DFT results

Task: estimate the r2SCAN result for Zr₅In₃Ga intermetallic (P6₃/mcm).
Answer: calculated energy band gap 0.00 eV

Task: estimate the r2SCAN result for cerium manganese copper arsenide (Ce₂Mn₃Cu₉As₇) (P6̄).
Answer: mean atomic volume 16.1 Å3/atom
As measured, it has a volume of 16.21 Å³/atom (173 K, diffraction).